First-principles data

## potassium tetraselenoantimonate (#161)
HSE06 results
calculated bandgap: 2.40 eV

## Eu2O2Br (#139)
r²SCAN results
calculated bandgap: 0.00 eV

## thorium tritelluride (#11)
HSE06 results
calculated bandgap: 1.00 eV

## Hg5Ga2Te8 (P-4m2)
PBE results
calculated bandgap: 0.00 eV

## RbI7 (#14), treated as non-magnetic
r2SCAN+rVV10 results
calculated bandgap: 1.30 eV

## CsAs4O6F (#12)
HSE06+D3 results
calculated bandgap: 4.46 eV

## HgCr2O7 (C2)
HSE06 results
calculated bandgap: 3.01 eV

## NaGdS2 (R-3m)
PBEsol results
calculated bandgap: 2.04 eV
experiment: NaGdS2 (R-3m): band gap 3.76 eV (doped, band edge in photoluminescence excitation)

## SrB2O4 (Pbcn)
r²SCAN results
calculated bandgap: 5.64 eV

## CeRhAs (Pnma)
HSE06 results
calculated bandgap: 0.47 eV

## CaBe2P2 (#164)
HSE06 results
calculated bandgap: 1.37 eV

## CaMgCl4 (#10)
r2SCAN+rVV10 results
calculated bandgap: 5.60 eV

## K2H2TeO5 (#2)
DD-r2SCANH with spin-orbit coupling results
calculated bandgap: 7.11 eV

## Rb4PtBi2 (#12)
r2SCAN+rVV10 results
calculated bandgap: 0.00 eV

## VRh (#65)
r²SCAN results
calculated bandgap: 0.00 eV

## Sr2CaH6 (#189)
r²SCAN results
calculated bandgap: 3.66 eV

## Ca3Al2As4 (#15)
HSE06 results
calculated bandgap: 1.73 eV

## Bi5Cu3I12 (#146), treated as non-magnetic
r²SCAN results
calculated bandgap: 1.51 eV

## TlZnCl3 (Pnma)
HSE06 results
calculated bandgap: 3.66 eV

## KNdTe2 (R-3m)
HSE06 results
remark: 4f levels left out
calculated bandgap: 1.86 eV

## quartz-type gallium arsenate
HSE06 results
calculated bandgap: 5.42 eV

## Li3AgTe2 (#63)
an optimally tuned hybrid with spin-orbit coupling results
calculated bandgap: 3.23 eV

## LiScMg2 (#225)
r²SCAN results
calculated bandgap: 0.00 eV

## Sr2InN (#63)
HSE06 results
calculated bandgap: 0.00 eV